{"formula": "hcp aluminum", "sg": "P63/mmc", "case": "[0001] axis strained uniaxially by -1.6%", "xc": "HSE12s", "theoretical band-gap energy [eV]": 0.0, "lab value": "unstrained Al (phase not stated): band gap = 0 eV (a metal, no gap)"}
{"formula": "SrAsP2", "sg": "P-1", "case": "same cell size and shape as BaAsP2", "xc": "GW (G₀W₀@r²SCAN)", "theoretical band-gap energy [eV]": 1.4}
{"formula": "C4H6N2Te4", "sg": "P-1", "case": "at a pressure of 1 GPa", "xc": "HSE06+D3", "theoretical band-gap energy [eV]": 1.3}
{"formula": "GaAlO3", "sg": "Pnma", "case": "same cell size and shape as ScAlO3", "xc": "HSE06", "theoretical band-gap energy [eV]": 3.9, "lab value": "GaAlO3 (alloy, R-3c): band gap = 6.45 eV (film, XPS energy-loss onset)"}
{"formula": "Mn2Co4AlSn", "sg": "R-3m", "case": "on the lattice of Mn2Co4AlGe", "xc": "PBEsol+DMFT", "theoretical band-gap energy [eV]": 0.0}
{"formula": "FeMn2TiO6", "sg": "R3", "xc": "PBEsol", "theoretical band-gap energy [eV]": 0.0}
{"formula": "In3PAs2", "sg": "P4/mmm", "case": "on the lattice of In3PSb2", "xc": "HSE06", "theoretical band-gap energy [eV]": 0.0, "lab value": "unstrained In3PAs2 (alloy, F-43m): band gap = 0.7 eV (0 K, transmission edge and photoluminescence)"}
{"formula": "URuSb2", "sg": "P4/nmm", "xc": "HISS", "theoretical band-gap energy [eV]": 0.0}
{"formula": "keatite (silica)", "sg": "P43212", "xc": "DD-PBE0", "theoretical band-gap energy [eV]": 10.2, "lab value": "SiO2 (phase not stated): band gap = 9.0 eV (indirect)"}
{"formula": "Mo2S2SeTe", "sg": "P3m1", "case": "biaxially strained by -3% in the (0001) plane", "xc": "GW (G₀W₀@PBE)", "theoretical band-gap energy [eV]": 1.1}
{"formula": "IrSbTe", "sg": "P21/c", "xc": "vdW-DF2", "theoretical band-gap energy [eV]": 0.0}
{"formula": "MnTiVTe4", "sg": "Cm", "xc": "HSE06", "remark": "not the ground state; doubtful", "theoretical band-gap energy [eV]": 0.0}
{"formula": "Mn2Ga2Si", "sg": "P-3m1", "case": "biaxially strained by -1% in the (0001) plane", "xc": "r2SCAN", "theoretical band-gap energy [eV]": 0.0}
{"formula": "HfZr2S2Te4", "sg": "Cm", "case": "biaxially strained by +2.4% in the (001) plane", "xc": "HSE06+D3(BJ)", "theoretical band-gap energy [eV]": 0.5}
{"formula": "C12O12Ru4S4", "sg": "I-43m", "case": "at 4.5 GPa", "xc": "DD-r²SCANH", "theoretical band-gap energy [eV]": 4.4}
{"formula": "LiHg2AlSe4", "sg": "I-42m", "xc": "B3PW91", "theoretical band-gap energy [eV]": 1.9}
{"formula": "phosphorus trifluoride (PF3)", "sg": "P63", "case": "at a pressure of 2 GPa", "xc": "DD-r²SCANH", "theoretical band-gap energy [eV]": 10.4}
{"formula": "Ni2Cu4Al", "sg": "R3m", "case": "biaxially strained by -2.4% in the (0001) plane", "xc": "LDA", "theoretical band-gap energy [eV]": 0.0}
{"formula": "MnTiVSe4", "sg": "Cm", "case": "parallel spins", "xc": "WC", "theoretical band-gap energy [eV]": 0.0}
{"formula": "Ni4AgSe8", "sg": "F-43m", "case": "[111] axis strained uniaxially by +2.4%", "xc": "MS0", "theoretical band-gap energy [eV]": 0.0}
{"formula": "Au5Sn", "sg": "R32", "case": "+3% biaxial strain in the (0001) plane, other dimensions held", "xc": "HSE06", "theoretical band-gap energy [eV]": 0.0, "lab value": "unstrained Au5Sn (R32): band gap = 0 eV (a metal, no gap)"}
{"formula": "CaS2C2O6Cl6", "sg": "R-3", "xc": "HSE06+D3(BJ)", "theoretical band-gap energy [eV]": 6.4}
{"formula": "KInF3", "sg": "R3", "xc": "GW (G₀W₀@r²SCAN)", "theoretical band-gap energy [eV]": 6.2}
{"formula": "Rh3AgCu2Al2", "sg": "Pmmm", "case": "[010] axis strained uniaxially by +1.6%", "xc": "PBEsol", "theoretical band-gap energy [eV]": 0.0}